First-principles data

Formula, Space group, System, Theory, Remark, Result, experiment
TaW5, C2/m, "(100)-oriented surface, 4.8 Å film", PBEsol, -, calculated band gap 0.0 eV, -
Hf2AlB6, P6/mmm, -, PBEsol, -, density of states within about 0.2 eV of the Fermi level 0.141 states/eV per atom; shear modulus (Hill average) 193.8 GPa; Young's modulus (Hill average) 458.4 GPa; elastic constant C11 550.3 GPa; elastic constant C12 106.8 GPa; elastic constant C13 122.1 GPa, -
K4PdAs2, R-3m, -, PBEsol, -, volume 35 Å³ per atom, -
BaCaPt, P4/nmm, "(100)-oriented surface, 4.7 Å film", r2SCAN, -, work function 2.3 eV, -
Ge13Si, R3, "neutral Ge vacancy (VGe) (site 2 of 5), 42-atom cell", LDA, -, calculated gap between filled and empty levels 0.000 eV, -
IrNi5Zn4, P4/mmm, "(110)-oriented surface, 5.6 Å film", r2SCAN, -, work function 4.7 eV, -
half-Heusler LiAlSi, -, "neutral antisite Si on the Al sublattice (SiAl), 48-atom cell, from the pure elements", HSE06, doubtful: it includes the strain energy of another functional's geometry, defect formation energy 1.4 eV, -
Zn3Hg5Se4Te4, P1, -, r2SCANh, doubtful: it includes the strain energy of another functional's geometry, energy of mixing from Hg2SeTe and Zn2SeTe in the I-42m structure 14.88 meV/atom, -
MnP-type platinum silicide, -, -, PBEsol, -, energy of formation -0.7 eV per atom, formation enthalpy = -120 kJ/mol (298.15 K)
Sc3S2, R-3c, -, SevenNet-0 (machine-learned potential), -, lowest optical phonon at the zone centre (negative if imaginary) 77.11 cm⁻¹, -
Ta5Ga3, I4/mcm, -, r2SCAN+SOC, doubtful: it includes the strain energy of another functional's geometry, energy of formation -0.3 eV per atom, "formation enthalpy = -226.4 kJ/mol, or -0.2933 eV/atom (powder, direct synthesis calorimetry at 1373 K)"
MgCdZn2O4, I-4m2, "(100) surface, 11.1 Å film", LDA, -, electron affinity 4.5 eV, -
Sc6Ru5Sn, Immm, -, PET-OMat-S (machine-learned potential), -, volume 17 Å³ per atom, -
Zr3CN2, P-6m2, "P atom occupying a N lattice site (PN) (site 1 of 2), 1 in 12", LDA, doubtful: it includes the strain energy of another functional's geometry, substitution energy 3.5 eV, -
MnAu6Cd2, C2/m, -, HSE06, not the ground state, net moment 0.5 μB per atom, -
Y3Al4Ge2, P31m, -, HISS, -, density of states within about 0.4 eV of the Fermi level 0.319 states/eV per atom, -